Calculated properties

Crystal; Symmetry; Functional; Result; lab value
Pd2TiIn; Fm-3m; rev-vdW-DF2; lattice constant a 6.408 Å; a = 6.365 Å
Si2ON2; Cmc21; r2SCAN0; "lattice constant a 8.845 Å; lattice constant b 5.478 Å; lattice constant c 4.836 Å"; a = 8.871, b = 5.491, c = 4.85 Å (diffraction, on the paper's own axes)
ZrS3; P21/m, monoclinic; r2SCAN0; "lattice constant a 5.173 Å; lattice constant b 3.637 Å; lattice constant c 9.237 Å; cell angle β 97.57 degrees"; a = 5.124, b = 3.624, c = 8.98 Å (diffraction, on the paper's own axes)
PdSe; P42/mbc; revPBE; "lattice constant a 11.847 Å; lattice constant c 7.169 Å"; a = 11.565, c = 6.998 Å
B2 AuTm; -; PBE; lattice constant a 3.552 Å; a = 3.52 Å (diffraction)
Yb2Ti2O7; Fd-3m; r2SCAN+D3; lattice constant a 9.987 Å; a = 10.03 Å (cubic pyrochlore, 300 K, powder X-ray diffraction)
rock-salt SrTe; Fm-3m; r2SCAN; lattice constant a 6.706 Å; a = 6.659 Å (rock-salt (B1))
antifluorite Be2C; -; r2SCAN+rVV10; lattice constant a 4.318 Å; a = 4.342 Å (fluorite type)